DFT results

According to r²SCAN+rVV10, Ni2Nb (space group Immm) has a density of states within about 0.2 eV of the Fermi level of 0.697 states/eV per atom, a mean Fermi velocity of 4.017 10⁵ m/s, a Drude plasma energy (mean over directions) of 5.223 eV and a resistivity times mean free path, ρλ (mean over directions) of 8.401 10⁻¹⁶ Ω m².

At the r2SCAN level, Ba2GeS4 (space group Ama2) (remark: without LO-TO splitting) shows a highest zone-center phonon of 385 cm⁻¹.

At the GW (G0W0@HSE06) level, IrAs2 (space group P21/c) (on the lattice of CoAs2) shows a calculated smallest direct gap of 1.901 eV.

According to LAK, BaCaSnO4 (space group Cmcm) (remark: doubtful: it includes the strain energy of another functional's geometry) has a formation energy of -2.6 eV per atom.

At the OFR2 level, ScYSe2O6F2 (space group Pm) (remark: doubtful) shows a hole mass (harmonic mean over directions) of 2.102 m_e.

At the HSE06 level, OsFrF6 (space group R-3m) (biaxial ε∥ = -1%, (10-10) plane) shows a calculated band gap of 3.7 eV.

At the PBEsol level, LaCaCsCl6 (space group P312) shows an elastic constant C33 of 9.97 GPa, an elastic constant C44 of 5.20 GPa, a Poisson's ratio (Hill average) of 0.333, a longitudinal speed of sound in a polycrystal of 2.585 km/s, a transverse speed of sound in a polycrystal of 1.292 km/s and an elastic Debye temperature of 129.4 K.

According to TPSS, Ga4N3As (space group Pmm2) (remark: doubtful: it includes the strain energy of another functional's geometry) has a formation energy of -0.3 eV per atom.

According to PBEsol, 10H-SiC (space group P3m1) (+1% uniaxial strain along [0001]) has an energy relative to the unstrained cell of 1.700 meV/atom and a uniaxial stress, positive in tension of 5.246 GPa.

At the PBEsol level, WO3 (space group P-421m) (biaxial ε∥ = -1.5%, (001) plane) (remark: doubtful: the cell's symmetry or starting geometry may have kept it from a lower structure) shows a volume of 14 Å³ per atom. In experiments on unstrained WO3 (P21/c), the volume is 13.24 Å³/atom (diffraction).

At the LDA level, Al4YSr (space group F-43m) shows a density of states within about 0.4 eV of the Fermi level of 0.541 states/eV per atom.

At the PET-OMat-S+D3(BJ) (machine-learned potential) level, rutile SnO2 (space group P42/mnm) (+1.5% shear strain between [100] and [001]) shows an energy relative to the unstrained cell of 0.775 meV/atom and a shear stress of 1.325 GPa.

According to r2SCAN, SnInCu10 (space group C2/m) (biaxial ε∥ = -0.8%, (010) plane) (remark: without LO-TO splitting) has a highest zone-center phonon of 241 cm⁻¹.

At the AM05 level, InGaAl2N4 (space group P-42m) shows a hole mass (harmonic mean over directions) of 0.476 m_e.

At the r2SCAN level, ZnCdNa2F6 (space group Fm-3m) (remark: doubtful) shows a hole mass (harmonic mean over directions) of 1.056 m_e.

According to PET-OMAD-S+D3(BJ) (machine-learned potential), W2MoS5Se (space group Cm) has a lowest optical phonon at the zone centre (negative if imaginary) of 113.8 cm⁻¹.

According to PBEsol, HgCd3MgSeTe4 (space group Cm) has a volume of 33 Å³ per atom.

According to HSE06, ZnSiO3 (space group R3c) (remark: without LO-TO splitting) has a highest zone-center phonon of 852 cm⁻¹.

According to r2SCAN, ZnRh2Ir (space group I4/mmm) has a resistivity times mean free path, ρλ (in the basal plane) of 9.895 10⁻¹⁶ Ω m² and a resistivity times mean free path, ρλ (along c) of 11.56 10⁻¹⁶ Ω m².

At the PBEsol level, CsCdP (space group P63/mmc) shows a bulk modulus of 32 GPa.

At the r2SCAN level, Au2LiNaF8 (space group C2/m) (biaxial ε∥ = +2.4%, (001) plane) shows a volume of 15 Å³ per atom.

According to HSE06, MgIn2 (space group I4/mcm) has a lowest optical phonon at the zone centre (negative if imaginary) of 26.02 cm⁻¹.

At the PBEsol level, CdMnIn2F6 (space group Fm-3m) (remark: not the ground state) shows a volume of 16 Å³ per atom.

At the evGW0@r²SCAN level, Cu2MgGeSe4 (space group I-42m) (+3% [001] uniaxial strain, lateral dimensions fixed) shows a calculated band gap of 0.7 eV.